First-principles data

[MS0] LaTiNi2Ge2 (space group P-3m1): density of states within about 0.2 eV of the Fermi level = 0.587 states/eV per atom
[PBEsol+D4] Ca3SeC3 (space group Cmmm), uniaxial strain ∥ [010]: +0.5%: theoretical band gap = 0.31 eV
[PBEsol] TaPtNi2 (space group I4/mmm) (remark: without LO-TO splitting): top optical phonon = 231 cm-1
[r2SCAN] Fr2Ag3Au3S4 (space group P-1): transverse speed of sound in a polycrystal = 0.981 km/s, elastic Debye temperature = 103.1 K
[HSEsol] Mg3Ta2NbPt6 (space group Cmmm): volume = 15.4 Å³/atom
[PET-OMat-S (machine-learned potential)] BeCdSi2Bi4 (space group I-4): elastic constant C44 = 24.91 GPa, Poisson's ratio (Hill average) = 0.295, longitudinal speed of sound in a polycrystal = 3.165 km/s, transverse speed of sound in a polycrystal = 1.706 km/s, elastic Debye temperature = 179.6 K
[SCAN] CsRb2As (space group Fm-3m): theoretical band gap = 1.16 eV
[PBEsol] YSc6GaN8 (space group Cmmm): energy of formation = -1.75 eV/atom
[sX-LDA] Rb2AgZrOF5 (space group I4mm): theoretical band gap = 4.74 eV
[r2SCAN] Al2NP (space group Pmn21), (001) in-plane biaxial strain of -2%: lowest optical phonon at the zone centre (negative if imaginary) = 105.8 cm⁻¹, mean lattice thermal conductivity at 300 K = 42.28 W/(m K), mean lattice thermal conductivity at 300 K with a single isotope of each element = 42.29 W/(m K)
[PBEsol] TiMoPt2Al4 (space group Pmmm): volume = 14.8 Å³/atom
[r2SCAN] Al5P2As2Sb (space group R3m): volume = 23.1 Å³/atom
[AM05] HfMoNi6 (space group P-6m2): energy of formation = -0.30 eV/atom
[HISS+SOC] Ca2Pb3O8 (space group C2/m): theoretical band gap = 3.18 eV
[PBEsol] Ca2Co3Au (space group R-3m), -1% biaxial strain in the (10-10) plane (remark: without LO-TO splitting): top optical phonon = 247 cm-1
[r2SCAN+D3(BJ)] Cd4Mg2STe5 (space group P3m1): theoretical smallest direct gap = 1.377 eV
[vdW-DF3-opt2] IrAg3 (space group Cmmm): volume = 16.1 Å³/atom
[r2SCAN] CrFeB8 (space group P2/m): energy of formation = -0.18 eV/atom
[PET-OMAD-S (machine-learned potential)] AgAlSiO4 (space group I-4): bulk modulus = 79 GPa
[PBEsol] In4BP2Sb3 (space group R3m): bulk modulus = 54 GPa
[HSE06] AlB4N5 (space group I-4m2), at 5 GPa: theoretical band gap = 4.65 eV
[r2SCAN] CuCd2GaSe4 (space group I-42m): volume = 25.2 Å³/atom
[HSE06] SnZnS2 (space group R3m), (0001) in-plane biaxial strain of -0.75%: theoretical smallest direct gap = 1.912 eV
[PBEsol+DMFT] NbCuSe2 (space group P63mc): largest lasting moment of a d shell in the paramagnet = 0.053 μB, largest instantaneous moment of a d shell = 1.702 μB, mass enhancement of the quasiparticles = 1.081
[PBEsol] RhNiP (space group P4/nmm): volume = 11.7 Å³/atom
[WC] SrAgBi (space group I41md), under 1 GPa: volume = 29.8 Å³/atom; vs experimental value: SrAgBi (P63/mmc) at ambient pressure: volume 29.10 Å³/atom (diffraction)
[HSE06] HfAgIn (space group P63/mmc) (remark: doubtful: it includes the strain energy of another functional's geometry): energy of formation = -0.10 eV/atom
[MN12-SX] SiH (space group P-3m1): theoretical band gap = 2.55 eV
[HSE06] Mg3SnTe4 (space group R-3m): theoretical band gap = 0.23 eV
[HSE06] Pd3Si2 (space group R-3m), (0001) in-plane biaxial strain of -1.2%: theoretical band gap = 0.00 eV
[PBEsol] AuGeAs2 (space group C2/m): shortest distance from Ge to its first shell of neighbours = 2.722 Å, longest distance from Ge to its first shell of neighbours = 2.768 Å
[r2SCAN] SrZrPd2 (space group P4/mmm), -1% biaxial strain in the (001) plane: density of states within about 0.2 eV of the Fermi level = 0.632 states/eV per atom, mean Fermi velocity = 4.264 10⁵ m/s, energy relative to the unstrained cell = 2.103 meV/atom, mean in-plane stress, positive in tension = -1.439 GPa